DFT results

Q: What does MACE-MPA-0+D3(BJ) (machine-learned potential) give for K2ScInO4 (P2/m)?
A: The bulk modulus is 98 GPa.

Task: estimate the PBEsol result for Sn3STe2 (Cm).
Answer: bulk modulus 43 GPa

Task: estimate the PBEsol result for SrSe (P6_3/mmc).
Answer: bulk modulus 44 GPa
When SrSe (Fm-3m) is measured, the bulk modulus is 45.2 GPa (powder).

Task: estimate the PET-OMat-S (machine-learned potential) result for TiTaMoIr (F-43m).
Answer: bulk modulus 225 GPa

Task: estimate the MACE-MPA-0 (machine-learned potential) result for V2Cu3Pd3 (C222) (remark: not the ground state).
Answer: bulk modulus 152 GPa

Task: estimate the LC-ωPBE result for Sr4In6O12Te (I-43m).
Answer: bulk modulus 68 GPa

Task: estimate the SevenNet-l3i5 (machine-learned potential) result for LaAgGa2Al (Imm2).
Answer: bulk modulus 73 GPa

Q: What does BEEF-vdW give for BaHfV2O8 (P-3m1)?
A: The bulk modulus is 64 GPa.

Task: estimate the PET-OMat-S (machine-learned potential) result for Cu2GeSe3 (P31m).
Answer: bulk modulus 58 GPa

Q: What does PBEsol give for Ti3CoPt2Ge3 (R32)?
A: The bulk modulus is 186 GPa.

Q: What does PET-MAD-S 1.6 (machine-learned potential) give for ordered Na0.5Cs0.5TaS2 (P-3m1)?
A: The bulk modulus is 77 GPa.

Task: estimate the PET-OMat-S (machine-learned potential) result for PbSn3Te4 (Cmmm).
Answer: bulk modulus 38 GPa